rhombohedral AgCrSe₂ (R3̄m) by DFT-r2SCAN → bulk modulus 63 GPa [expt.: AgCrSe2 (R3m): bulk modulus = 57.8 GPa (roughly, at room temperature, from ultrasonic speeds of sound)]
monoclinic LaBiZnFeO₆ (Pc) by r2SCAN+U → bulk modulus 132 GPa